Computed values

r2SCAN meta-GGA predicts that InGaBP3 (space group No. 186) has a unit-cell parameter a of 3.727 Å, a c lattice constant of 18.97 Å, a ρ of 4.195 g/cm^3, a mean nearest-neighbour distance of 2.213 Å, a min. Ga–1NN distance of 2.315 Å and a maximum distance from Ga to its first-shell neighbors of 2.323 Å. r2SCAN meta-GGA gives NiAuSn (space group No. 139) a unit-cell parameter a of 4.062 Å, a c lattice constant of 12.55 Å, a ρ of 12.00 g/cm^3, a mean nearest-neighbour distance of 2.678 Å, a min. Ni–1NN distance of 2.660 Å and a maximum distance from Ni to its first-shell neighbors of 2.872 Å. r2SCAN meta-GGA gives B2 NiAl (space group No. 221) a unit-cell parameter a of 2.863 Å, a ρ of 6.063 g/cm^3, a mean nearest-neighbour distance of 2.479 Å, a min. Ni–1NN distance of 2.479 Å and a maximum distance from Ni to its first-shell neighbors of 2.479 Å. In the lab, NiAl (Pm-3m) shows a = 2.88 Å and a density of 5.86 g/cm³. DFT (PBEsol) gives Ca3LaFe4C4 (space group I4mm) a unit-cell parameter a of 4.848 Å, a c lattice constant of 16.19 Å, a ρ of 4.632 g/cm^3 and a mean nearest-neighbour distance of 2.222 Å. r2SCAN meta-GGA gives CrB2 (space group No. 194) a unit-cell parameter a of 2.901 Å, a c lattice constant of 12.73 Å, a ρ of 5.267 g/cm^3 and a mean nearest-neighbour distance of 1.852 Å. As measured, CrB2 (P6/mmm) has a density of 5.2 g/cm³ (ceramic, bulk density). r2SCAN meta-GGA predicts that NaYSeTe (space group I212121) (-1.6% biaxial strain in the (001) plane) has a unit-cell parameter a of 7.383 Å, a unit-cell parameter b of 7.438 Å, a c lattice constant of 10.10 Å, a ρ of 3.813 g/cm^3, a mean nearest-neighbour distance of 2.822 Å and a min. Te–1NN distance of 2.951 Å. r2SCAN meta-GGA gives MgIrGa (space group No. 107) (-1% biaxial strain in the (001) plane) a unit-cell parameter a of 3.132 Å, a c lattice constant of 9.192 Å, a ρ of 10.54 g/cm^3, a mean nearest-neighbour distance of 2.620 Å, a min. Ga–1NN distance of 2.566 Å and a (001) out-of-plane strain of 1.316 %. r2SCAN meta-GGA predicts that In3Ga2P3Sb2 (space group No. 160) has a unit-cell parameter a of 4.225 Å, a c lattice constant of 52.44 Å, a ρ of 5.041 g/cm^3, a mean nearest-neighbour distance of 2.531 Å, a min. P–1NN distance of 2.369 Å and a maximum distance from P to its first-shell neighbors of 2.574 Å. r2SCAN+D3(BJ) gives ordered HfSe1.5Te0.5 (space group No. 156) (-2.25% uniaxial strain along [1-100]) a unit-cell parameter a of 3.741 Å, a c lattice constant of 12.79 Å, a ρ of 7.623 g/cm^3, a mean nearest-neighbour distance of 2.684 Å, a min. Te–1NN distance of 2.853 Å and a maximum distance from Te to its first-shell neighbors of 2.876 Å. r2SCAN+D3(BJ) gives WSSe (space group No. 160) (+0.5% biaxial strain in the (0001) plane) a unit-cell parameter a of 3.251 Å, a c lattice constant of 18.97 Å, a ρ of 8.460 g/cm^3, a mean nearest-neighbour distance of 2.453 Å, a min. W–1NN distance of 2.415 Å and a maximum distance from W to its first-shell neighbors of 2.528 Å. r2SCAN meta-GGA predicts that ZrSnO4 (space group No. 119) (+2.4% biaxial strain in the (001) plane) has a unit-cell parameter a of 4.069 Å, a c lattice constant of 10.45 Å, a ρ of 5.261 g/cm^3, a mean nearest-neighbour distance of 2.086 Å, a min. Zr–1NN distance of 2.103 Å and a maximum distance from Zr to its first-shell neighbors of 2.147 Å. r2SCAN meta-GGA gives B7P2Bi3Sb2 (space group No. 160) (at 2.5 GPa) a unit-cell parameter a of 3.623 Å, a c lattice constant of 62.31 Å, a ρ of 7.091 g/cm^3, a mean nearest-neighbour distance of 2.144 Å, a min. Bi–1NN distance of 2.265 Å and a maximum distance from Bi to its first-shell neighbors of 2.373 Å. r2SCAN meta-GGA predicts that B-Ta2O5 (at 3 GPa) has a unit-cell parameter a of 12.76 Å, a unit-cell parameter b of 4.830 Å, a c lattice constant of 5.497 Å, a ρ of 8.952 g/cm^3, a mean nearest-neighbour distance of 1.888 Å and a min. Ta–1NN distance of 1.836 Å. As measured, Ta2O5 (C2/c) has a = 12.785, b = 4.854, c = 5.528 Å (X-ray powder diffraction, on the paper's own axes). As measured, Ta2O5 (α, tetragonal) at ambient pressure has a density of 8.37 g/cm³. r2SCAN+rVV10 gives MoF5 (space group No. 15) a unit-cell parameter a of 9.393 Å, a unit-cell parameter b of 4.882 Å, a c lattice constant of 7.521 Å, a ρ of 4.033 g/cm^3, a mean nearest-neighbour distance of 1.867 Å and a lattice angle β of the conventional cell of 114.2 degrees. As measured, MoF5 (monoclinic, C2/m) has a density of 3.5 g/cm³ (298 K). r2SCAN meta-GGA gives ordered Si0.5Ge0.25Sn0.25 (space group No. 156) a unit-cell parameter a of 4.055 Å, a c lattice constant of 6.760 Å, a ρ of 4.269 g/cm^3, a mean nearest-neighbour distance of 2.454 Å, a min. Ge–1NN distance of 2.405 Å and a maximum distance from Ge to its first-shell neighbors of 2.561 Å. r2SCAN meta-GGA gives Y2IrSi (space group No. 38) a unit-cell parameter a of 3.937 Å, a unit-cell parameter b of 4.200 Å, a c lattice constant of 10.64 Å, a ρ of 7.517 g/cm^3 and a mean nearest-neighbour distance of 2.722 Å.